Within r2SCAN, RuTa4N3 (space group P-6m2) (remark: the magnetic order is undecided) is found to have a largest atomic magnetic moment of 0.06 μ_B, a J_s of 0.00 T, an unsigned degree of spin polarisation at E_F of 0.00 % and a magnetic energy difference ΔE = E_other − E_FM (lowest-energy other order) of 0.0 meV per magnetic atom. Ba7Ca8Cu(O2)16 (space group P1) was studied in PBE0 (remark: the magnetic order is undecided), where its largest atomic magnetic moment equals 0.67 μ_B and its J_s equals 0.02 T. Within r2SCAN, Co3Ir4 (space group P63/m) is found to have a largest atomic magnetic moment of 2.04 μ_B, a J_s of 0.85 T, an unsigned degree of spin polarisation at E_F of 3 % and a magnetic energy difference ΔE = E_other − E_FM (lowest-energy other order) of 24 meV per magnetic atom. Within r2SCAN, LiMoN2 (space group P63/mmc) (remark: the magnetic order is undecided) is found to have a largest atomic magnetic moment of 0.12 μ_B, a J_s of 0.09 T, an unsigned degree of spin polarisation at E_F of 36 % and a magnetic energy difference ΔE = E_other − E_FM (lowest-energy other order) of 0.0 meV per magnetic atom. Within r2SCAN, Y2RuIr3 (space group R-3m) is found to have a largest atomic magnetic moment of 0.66 μ_B, a J_s of 0.09 T, an unsigned degree of spin polarisation at E_F of 19 % and a magnetic energy difference ΔE = E_other − E_FM (lowest-energy other order) of 24 meV per magnetic atom. CaMgMnO4 (space group Pmc21) was studied in r2SCAN+U (remark: the magnetic order is undecided), where its largest atomic magnetic moment equals 2.66 μ_B, its J_s equals 0.49 T and its magnetic energy difference ΔE = E_other − E_FM (lowest-energy other order) equals -0.3 meV per magnetic atom. Within r2SCAN, CoGeTe (space group R3) (remark: the magnetic order is undecided) is found to have a largest atomic magnetic moment of 1.17 μ_B, a J_s of 0.00 T and an unsigned degree of spin polarisation at E_F of 0.00 %. Ni19FeO20 (space group P-1) was studied in r2SCAN+U, where its largest atomic magnetic moment equals 3.41 μ_B, its J_s equals 0.00 T and its magnetic energy difference ΔE = E_other − E_FM (lowest-energy other order) equals -106 meV per magnetic atom. CoNi7 (space group P21/m) was studied in r2SCAN, where its largest atomic magnetic moment equals 2.05 μ_B, its J_s equals 0.96 T, its unsigned degree of spin polarisation at E_F equals 75 % and its magnetic energy difference ΔE = E_other − E_FM (lowest-energy other order) equals 21 meV per magnetic atom. Within r2SCAN, Nd7ThRu8O24 (space group Pm) (remark: 4f moments left out; the magnetic order is undecided) is found to have a largest atomic magnetic moment of 0.57 μ_B, a J_s of 0.00 T, an unsigned degree of spin polarisation at E_F of 0.00 % and a magnetic energy difference ΔE = E_other − E_FM (lowest-energy other order) of -6 meV per magnetic atom. Within r2SCAN, RuZn3 (space group I4/mmm) is found to have a largest atomic magnetic moment of 0.50 μ_B, a J_s of 0.10 T, an unsigned degree of spin polarisation at E_F of 3 % and a magnetic energy difference ΔE = E_other − E_FM (lowest-energy other order) of 12 meV per magnetic atom. Within HSE06, Cu23O12 (space group P-3m1) is found to have a largest atomic magnetic moment of 0.12 μ_B and a J_s of 0.03 T. CoRh3 (space group P63/mmc) was studied in r2SCAN, where its largest atomic magnetic moment equals 2.29 μ_B, its J_s equals 0.87 T, its unsigned degree of spin polarisation at E_F equals 15 % and its magnetic energy difference ΔE = E_other − E_FM (lowest-energy other order) equals 127 meV per magnetic atom. CsSc6Ta6Ge3C6Cl6 (space group P-62m) was studied in r2SCAN (remark: the magnetic order is undecided), where its largest atomic magnetic moment equals 0.08 μ_B, its J_s equals 0.03 T and its unsigned degree of spin polarisation at E_F equals 17 %. FeAlCrO4 (space group P4122) was studied in r2SCAN+U, where its largest atomic magnetic moment equals 3.33 μ_B, its J_s equals 0.16 T and its magnetic energy difference ΔE = E_other − E_FM (lowest-energy other order) equals -28 meV per magnetic atom. K2ReO3 (space group Immm) was studied in r2SCAN+rVV10, where its largest atomic magnetic moment equals 0.18 μ_B, its J_s equals 0.00 T and its magnetic energy difference ΔE = E_other − E_FM (lowest-energy other order) equals -20 meV per magnetic atom. Within r2SCAN, Y2Hf3 (space group Pbcm) (remark: the magnetic order is undecided) is found to have a largest atomic magnetic moment of 0.57 μ_B, a J_s of 0.01 T, an unsigned degree of spin polarisation at E_F of 8 % and a magnetic energy difference ΔE = E_other − E_FM (lowest-energy other order) of -1 meV per magnetic atom. YbIr3B (space group Pm-3m) was studied in r2SCAN (remark: the magnetic order is undecided), where its largest atomic magnetic moment equals 0.65 μ_B, its J_s equals 0.10 T and its unsigned degree of spin polarisation at E_F equals 68 %. Within r2SCAN, Pt5Au (space group Pmmn) (remark: the magnetic order is undecided) is found to have a largest atomic magnetic moment of 0.23 μ_B, a J_s of 0.12 T, an unsigned degree of spin polarisation at E_F of 13 % and a magnetic energy difference ΔE = E_other − E_FM (lowest-energy other order) of 0.0 meV per magnetic atom. Fe2N (diiron nitride) (space group P-1) was studied in r2SCAN, where its largest atomic magnetic moment equals 2.90 μ_B, its J_s equals 1.19 T, its unsigned degree of spin polarisation at E_F equals 33 % and its magnetic energy difference ΔE = E_other − E_FM (lowest-energy other order) equals -46 meV per magnetic atom. Experiment gives Fe2N (Pbcn) an ordered moment of 0.06 μB (for Fe, average moment per Fe). Experiment gives Fe2N (ζ, Pbcn) a saturation moment per atom of 0.033 μB (0 K). Within r2SCAN+U, Mo7Si15BAsO48 (space group P1) (remark: the magnetic order is undecided) is found to have a largest atomic magnetic moment of 1.06 μ_B, a J_s of 0.03 T and a magnetic energy difference ΔE = E_other − E_FM (lowest-energy other order) of -6 meV per magnetic atom. NaNi2CoO4 (space group P21/m) was studied in r2SCAN+U+rVV10, where its largest atomic magnetic moment equals 1.64 μ_B, its J_s equals 0.00 T and its magnetic energy difference ΔE = E_other − E_FM (lowest-energy other order) equals -68 meV per magnetic atom. Co3Ni3Pt8 (space group C2/m) was studied in r2SCAN (remark: the magnetic order is undecided), where its largest atomic magnetic moment equals 2.20 μ_B, its J_s equals 0.70 T, its unsigned degree of spin polarisation at E_F equals 51 % and its magnetic energy difference ΔE = E_other − E_FM (lowest-energy other order) equals 1 meV per magnetic atom. Within r2SCAN, antiperovskite Ba3PbN (remark: the magnetic order is undecided) is found to have a largest atomic magnetic moment of 0.35 μ_B, a J_s of 0.05 T, an unsigned degree of spin polarisation at E_F of 47 % and a magnetic energy difference ΔE = E_other − E_FM (lowest-energy other order) of -1 meV per magnetic atom.